Simulation summary

Calculations on Ga4As3N in Pm-3m with BLYP yield a calculated band gap of 0.00 eV.
Calculations on Li2AlGaTe2Se2 in P1 with PBE0 yield a calculated band gap of 3.66 eV.
In experiments on bulk Zn2NBr (Pna21), the band gap is 3.28 eV. With HSE06, we obtain for the (100) surface of Zn2NBr in Pna21 (6.2 Å film) a calculated band gap of 3.30 eV.
Calculations on the (0001) 1T-Li$_2$NiO$_2$ surface (4.9 Å thick film) with PBEsol+U yield a calculated band gap of 2.42 eV.
Calculations on CaBiO2Cl in P21/m with sX-LDA yield a calculated band gap of 4.36 eV.
With HISS+SOC, we obtain for the (100) Cs$_2$CdGeTe$_4$ surface in I-42m (9.0 Å thick film) a calculated band gap of 2.13 eV.
Calculations on the (100) Rb$_2$KOCl surface in Cmcm (8.2 Å thick film) with HSE06 yield a calculated band gap of 1.24 eV.
With BEEF-vdW, we obtain for ScNb2Si2 in P4/mbm a calculated band gap of 0.00 eV.
Calculations on the (001) CuI$_2$Br surface in P2$_1$/m (10.3 Å thick film) with HSE06 yield a calculated band gap of 0.66 eV.
Calculations on MgZrO$_3$ in I4/mcm with HSE06 yield a calculated band gap of 3.55 eV.
Calculations on HfMoSn$_3$Se$_{10}$ in Cm with r2SCAN+rVV10 yield a calculated band gap of 0.00 eV.
With WC, we obtain for CaSn2Te3 in P-3m1 a calculated band gap of 0.58 eV.
Calculations on Hg$_2$Zn$_3$Se$_4$Te in Cm with HSE06 yield a calculated band gap of 0.67 eV.
With HISS, we obtain for Au$_5$Ag$_6$Ga in Immm a calculated band gap of 0.00 eV.
With PBEsol, we obtain for W2PtAl3 in R-3m a calculated band gap of 0.00 eV.
With HSE06, we obtain for the (100) BaCaSi surface in Pnma (8.4 Å thick film) a calculated band gap of 0.00 eV.